Compound & Symmetry & System & Functional & Remark & Mean atomic volume [Å^3/atom] & experiment \\
\hline
orthorhombic PbSn2ZnTe4 & Pmm2 & - & DFT-PBEsol & - & 29.6 & - \\
trigonal In7GaSe4S4 & P3m1 & under 0.5 GPa pressure & rev-vdW-DF2 & - & 27.2 & - \\
orthorhombic AgSbTe2 (silver antimony telluride) & Amm2 & - & PET-MAD-S 1.6 (machine-learned potential) & - & 27.9 & AgSbTe2 (P4/mmm): volume 27.91 Å³/atom (293 K, diffraction) \\
trigonal CaRhO6Br & P312 & -1.2% isotropic strain within the (0001) plane & CHGNet 0.3.0 (machine-learned potential) & - & 13.1 & - \\
rhombohedral WRu4NiAl2 & R-3m & +2.4% isotropic strain within the (10-10) plane & DFT-HSE06 & - & 13.7 & - \\
orthorhombic TlOBr & Pmmn & - & HSE06+D3(BJ) & - & 22.1 & - \\
tetragonal GaVO4 (gallium vanadate) & I4_1/a & - & DFT-r2SCAN & doubtful: a label or description may not fit the structure that was computed & 11.9 & - \\
C4H4N8O2 & P21/c & at 6 GPa & r²SCAN+D3(BJ) & - & 8.2 & C4H4N8O2 (P21/c) at ambient pressure: volume 10.03 Å³/atom (153 K, diffraction) \\
monoclinic Y2ScAlN4 & C2/m & uniaxially strained by +1% along [010] & DFT-PBEsol & - & 12.1 & - \\
monoclinic KSeO2F (potassium fluoroselenite) & P2_1/m & - & DFT-PBEsol & - & 17.9 & - \\
orthorhombic CCl2F2 (dichlorodifluoromethane) & Fdd2 & under 1 GPa pressure & r²SCAN+D3(BJ) & - & 17.4 & - \\
hexagonal Ga4SiC4 & P6_3mc & +0.75% isotropic strain within the (0001) plane & DFT-HSE06 & - & 12.0 & - \\
hexagonal LaPt & P6_3/mmc & - & HISS & - & 26.7 & - \\
orthorhombic BaCu2SnS4 (CBTS) & I222 & - & DFT-HSE06 & - & 24.5 & - \\
C3H8ClNO4 & P21/c & at 4 GPa & HSE06+D3 & - & 7.8 & C3H8ClNO4 (P21/c) at ambient pressure: volume 9.71 Å³/atom (293 K, diffraction) \\
orthorhombic TiMo7 & Cmmm & -2% isotropic strain within the (100) plane & EAM (force field) & - & 15.5 & - \\
BaVAsO6 & P-31c & - & DFT-PBEsol & - & 13.8 & - \\
monoclinic TiTa3SSe7 & Pm & - & r²SCAN+D3(BJ) & - & 22.0 & - \\
NaAu3ZrTe4 & P-42m & -1.2% biaxial strain in the (100) plane & r²SCAN+SOC & - & 30.1 & - \\
triclinic C12H4I4O2S4 & P-1 & -1% isotropic strain within the (100) plane & r²SCAN+rVV10 & - & 16.4 & unstrained C12H4I4O2S4 (P-1): volume 17.76 Å³/atom (300 K, diffraction) \\
ZrTi2VC4 & C2/m & -1.2% biaxial strain in the (001) plane & DFT-PBEsol & - & 10.1 & - \\
hexagonal IrZn2Ge & P6_3/mmc & - & DFT-PBEsol & - & 15.3 & - \\
tetragonal Ta2Si (ditantalum silicide) & I4/mcm & uniaxially strained by -0.8% along [100] & PET-MAD-S 1.6 (machine-learned potential) & - & 15.9 & - \\
Mg2LaSmCu4 & P-6m2 & +1% uniaxial strain along [0001] & MACE-MPA-0 (machine-learned potential) & - & 20.6 & - \\
Zn3Pb5S8 & Pm & - & DFT-PBEsol & - & 25.9 & - \\
cubic Sr2TiMoO6 & Fm-3m & - & HISS & - & 11.9 & - \\
cubic Nd3FeSn & Pm-3m & - & DFT-r2SCAN & doubtful & 27.1 & - \\
Ge3Sn3Si2 & Cm & +1.5% biaxial strain in the (001) plane & MACE-MPA-0 (machine-learned potential) & - & 26.8 & - \\
monoclinic C5H13Cl3N2Zn & P2_1 & under 6 GPa pressure & PET-MAD-S 1.6+D3(BJ) (machine-learned potential) & - & 8.6 & C5H13Cl3N2Zn (P21) at ambient pressure: volume 11.21 Å³/atom (293 K, diffraction) \\
orthorhombic YInTi2O7 & Imma & - & r²SCAN+rVV10 & - & 11.4 & - \\
tetragonal silver indium selenide & - & uniaxially strained by +1.6% along [001] & DFT-PBEsol & - & 27.3 & unstrained AgInSe2 (I-42d): volume 27.27 Å³/atom (diffraction) \\
rhombohedral ordered Si0.4Ge0.6 & R3m & - & PET-OMAD-S (machine-learned potential) & - & 21.5 & - \\